{"formula": "NbS2", "case": "sheet", "xc": "LDA", "work function [eV]": 6.3}
{"formula": "rock-salt AlAs", "sg": "Fm-3m", "xc": "PBE", "DOS within ~0.4 eV of E_F [states/eV per atom]": 0.390}
{"formula": "ordered ZnAl₀.₅In₀.₅PS", "sg": "R3m", "case": "2 + 2 superlattice", "xc": "BLYP", "ΔH_f [eV/atom]": -0.7}
{"formula": "TaCrP₂ (tantalum chromium phosphide)", "sg": "Imm2", "xc": "PET-OMat-S (machine-learned potential)", "ΔH_f [eV/atom]": -0.6}
{"formula": "YBiO₂Cl₂", "sg": "Pmm2", "case": "3 + 3 superlattice", "xc": "LDA", "mean atomic volume [Å3/atom]": 17}
{"formula": "In₃GaAl₂Sb₃As₃", "sg": "Pmm2", "case": "1 + 1 superlattice", "xc": "PBEsol", "average distance d_avg from As to the 4 nearest atoms [angstrom]": 2.585}
{"formula": "Co-Ag-Ir compound Co₆AgIr", "sg": "P6̄m2", "case": "1 + 1 superlattice", "xc": "PET-OMat-S (machine-learned potential)", "compression modulus [GPa]": 167}
{"formula": "ordered In₀.₅Ga₀.₅S", "case": "nanosheet, two layers, turned 180°, S over Ga", "xc": "SCAN", "remark": "doubtful", "electron affinity χ [eV]": 4.1}
{"formula": "Hf3Zr3C2N2", "sg": "R32", "case": "1 + 1 superlattice", "xc": "MACE-MPA-0 (machine-learned potential)", "Hill shear modulus [GPa]": 101.0, "Hill Young's modulus E_H [GPa]": 261.3, "C11 [GPa]": 350.5, "C12 [GPa]": 143.1, "C13 [GPa]": 132.3, "C33 [GPa]": 377.2}
{"formula": "Co-Ni-Pd compound CoNiPd", "sg": "P3m1", "xc": "PBE", "mean atomic volume [Å3/atom]": 13}
{"formula": "CrPI", "case": "nanosheet", "xc": "rev-vdW-DF2", "lattice parameter a [angstrom]": 3.569, "mean distance to the closest neighbouring atom [angstrom]": 2.505, "distance between the outermost atomic planes [angstrom]": 3.072}
{"formula": "AlInPBr", "sg": "Pm", "case": "2 + 2 superlattice", "xc": "PBEsol", "hole effective mass m_h* harmonically averaged over directions [mₑ]": 0.581}
{"formula": "tungsten diselenide", "case": "nanosheet, two layers, turned 180°, Se over a hollow", "xc": "rev-vdW-DF2", "calculated energy band gap [eV]": 1.5}
{"formula": "indium monosulfide", "case": "nanosheet, two layers, turned 180°, S over a hollow", "xc": "revPBE+D3(BJ)", "electron affinity χ [eV]": 4.6}
{"formula": "ordered Ba₀.₅Sr₀.₅CaNCl", "sg": "R3m", "case": "1 + 1 superlattice", "xc": "PET-MAD-S 1.6+D3(BJ) (machine-learned potential)", "compression modulus [GPa]": 55}
{"formula": "niobium", "xc": "PBE+SOC", "mean atomic volume [Å3/atom]": 18, "experimental value": "volume = 18.56 Å³/atom (diffraction)"}